Calculated properties

| Crystal | Space group | System | experimental value | Functional | Remark | Result |
|---|---|---|---|---|---|---|
| Pt3Li2 | P-3m1 | in the Pt3Ag2 lattice | - | HSE06 hybrid DFT | - | D(E) averaged from about 0.2 eV below to about 0.2 eV above E_F 0.265 states/eV per atom |
| RbInSe | Cmcm | +2% uniaxial deformation along [010] | - | MACE-MPA-0 (machine-learned potential) | - | volume per atom 36 Å3/atom |
| BeInAlS4 | I-4 | - | - | HSE06 hybrid DFT | - | ΔH_f -1.0 eV/atom |
| Hf4W | I4/m | - | - | r2SCAN meta-GGA | - | D(E) averaged from about 0.2 eV below to about 0.2 eV above E_F 1.161 states/eV per atom |
| Pb4MgTeSe4 | I4/m | - | - | DFT-LDA | doubtful: it includes the strain energy of another functional's geometry | ΔH_f -0.6 eV/atom |
| CaCo2Si2 | I4/mmm | - | - | PET-OMat-S (machine-learned potential) | - | volume per atom 15 Å3/atom |
| Cr3Si-type Mo3Sn | - | - | - | r2SCAN-L | - | ΔH_f 0.1 eV/atom |
| CuC4N2H4Cl2 | C2/m | under 3 GPa | CuC4N2H4Cl2 (C2/m) at ambient pressure: volume = 11.75 Å³/atom (295 K, diffraction) | r2SCAN+D3(BJ) | - | volume per atom 10 Å3/atom |
| BeMg3TeS3 | R3m | - | - | GAM | - | bulk elastic modulus 53 GPa |
| ordered MgSi0.5Ge0.5As2 | I-4 | - | - | r2SCAN+rVV10 | - | CBM effective mass 0.53 m0 |
| KNaTiF6 | P312 | (10-10)-plane biaxial strain: +3%, cell clamped out of plane | - | r2SCAN meta-GGA | - | lowest optical-branch frequency at the BZ center (negative for an imaginary mode) 67.20 cm⁻¹; ⟨ε_∞⟩ 1.913; directionally averaged long-wavelength refractive index 1.383 |
| MgNi2P2 | I4/mmm | - | - | DFT-LDA | - | calculated energy gap 0.0 eV |
| Ru3CoNi2 | Pmmm | - | - | DFT (PBEsol) | - | ΔH_f 0.2 eV/atom |
| rock-salt InN | Fm-3m | +1% uniaxial strain along [111] | - | TM | - | D(E) averaged from about 0.2 eV below to about 0.2 eV above E_F 0.022 states/eV per atom; E_strained − E_unstrained 1.007 meV/atom; uniaxial stress (+ tensile, − compressive) 2.798 GPa |
| ordered Hf0.5Ti0.5Se2 | P2/m | - | - | DFT (PBEsol) | doubtful: it includes the strain energy of another functional's geometry | ΔH_f -1.2 eV/atom |
| Hf4N | Pm-3m | - | - | TM | - | D(E) averaged from about 0.2 eV below to about 0.2 eV above E_F 0.874 states/eV per atom |